r²SCAN predicts that Be$_2$ReN$_3$ (#194) has a heat of formation of -0.88 eV atom⁻¹. the Bethe-Salpeter equation (on r2SCAN's bands, from HSE06's gap) gives Li$_5$GaO$_4$ (#59) (gap: HSE06) a first bright exciton energy (based on the HSE06 gap) of 4.96 eV. r2SCAN+rVV10 gives Co$_3$O$_5$ (#2) an atomic volume of 8.6 Å3/atom. r2SCAN with independent particles and HSE06's gap, at 589 nm predicts that Pb2O3 (R-3c) (gap: HSE06, wavelength: 589, thickness: 500) has a n at 589 nm (for ħω < direct E$_g$) of 2.43 and an optical birefringence at λ = 589 nm (provided ħω is below the direct bandgap) of 0.074. r²SCAN gives CaBe2N2 (I4/mcm) a bulk modulus K of 121 GPa. r²SCAN predicts that rhombohedral Ag1 F3 Mn1 (No. 167) has a net spin moment of 0.00 μ_B/atom. r²SCAN predicts that Li2MnAlH6 (P21/c) has a heat of formation of -0.12 eV atom⁻¹. r2SCAN+rVV10 gives Ag2MnTe2 (Ibam) a density of 7.49 g/cc, a ΔE vs. competing phases of 36 meV/atom, a cohesion energy of 3.20 eV atom⁻¹ and a density of states at the Fermi energy of 0.07 per eV per atom. r²SCAN predicts that Eu2Pb (Pnma) has an atomic volume of 34.1 Å3/atom. Measurements on it find a volume of 35.52 Å³/atom (diffraction). r2SCAN+rVV10 gives CaCu4P2 (P42/mnm) an atomic volume of 14.0 Å3/atom. r²SCAN predicts that Sr$_2$CoSbO$_6$ (#83) has a net spin moment of 0.00 μ_B/atom. r²SCAN gives orthorhombic LaScO3 (Pnma) a bulk modulus K of 167 GPa.